First-principles data

Crystal	Space group	Case	Functional	Remark	Result	lab value
HfSSe	P-6m2	-	r2SCAN+rVV10	doubtful: the average over energy may be far from the value at the Fermi level itself, and can even change the other way	N(E) within ~0.4 eV of EF 0.125 states/eV per atom	-
ordered Ge0.5Sn0.5O2	Cmmm	Ge-site vanadium, 1 out of 4	DFT (r2SCAN)	-	unit-cell parameter a 6.446 Å; lattice parameter b 6.533 Å; cell parameter along the c axis 3.059 Å; average distance from the dopant site to its 6 nearest neighbors 1.946 Å; atomic volume change ΔΩ/Ω0 0.611 %	-
Sr2Ni2SiGe	Pmm2	Al substituting for Ge, 1 in 4	PET-OMat-S (machine-learned potential)	-	substitution energy E_sub 0.8 eV	-
ZrTi2HfS8	P2/m	neutral Hf-on-Ti antisite defect (Hf_Ti) (site 1 of 2), supercell of 24 atoms	r2SCAN+rVV10	-	calculated max. energy gap near EF 0.341 eV; calculated highest occupied to lowest unoccupied eigenvalue gap 0.341 eV	-
PtLiAgH2	C2/c	-	DFT (LDA)	doubtful: the cell and its end members may not have kept one structure	formation energy referenced to the Immm phases of PtAg2H2 and PtLi2H2 5.150 meV/atom	-
NiPtV(110) surface	Imm2	film thickness 8.7 Å	PET-OMat-S (machine-learned potential)	-	specific surface energy 2.0 J/m^2	-
PdSe(11-20) surface	P63/mmc	film thickness 3.8 Å	DFT (r2SCAN)	-	average nearest-neighbor distance 2.482 Å; slab thickness d between the centres of the outermost atoms 2.288 Å; smallest interatomic separation 2.482 Å	-
In5IrLa	P4/mmm	-	DFT (PBE)	-	unit-cell parameter a 4.754 Å; cell parameter along the c axis 7.677 Å	a = 4.69 Å (single crystal, single-crystal X-ray diffraction)
Na4Au2CSe	Amm2	-	PW91	doubtful	N(E) within ~0.4 eV of EF 0.059 states/eV per atom	-
W2VSi6(001) surface	Immm	film thickness 9.5 Å	DFT (PBEsol)	-	N(E) within ~0.2 eV of EF 0.536 states/eV per atom	-
AlAuLaMg(110) surface	F-43m	film thickness 7.6 Å	DFT (PBE)	-	N(E) within ~0.2 eV of EF 0.758 states/eV per atom	-
Nb2LiNaO6	R3	Li-site Mg (Mg_Li), 1 out of 4	LDA+U	doubtful	total spin moment per cell 0.014 μB; largest atomic spin magnetic moment 0.003 μB	-
SrPbSnTiO6	P4mm	-	DFT (PBEsol)	-	volume 13 Å³ per atom	-
brookite (TiO2)	-	(010)-oriented surface, film thickness 13.8 Å	DFT (r2SCAN)	-	CBM depth below vacuum 5.4 eV	TiO2 (rutile, P42/mnm): electron affinity = 4 eV (single crystal, vacuum-reduced n-type, derived using Au work function 4.9 eV, Au Schottky barrier height)
Ga3Zr	I4/mmm	-	DFT (PBEsol)	-	unit-cell parameter a 3.868 Å; cell parameter along the c axis 9.036 Å; mass density 7.378 g cm⁻³; average nearest-neighbor distance 2.735 Å; smallest interatomic separation 2.735 Å	a = 3.971, c = 8.729 Å (diffraction)
ordered AgCl0.6Br0.4(100) surface	Immm	film thickness 5.9 Å	DFT (PBEsol)	-	ionization potential 5.4 eV	-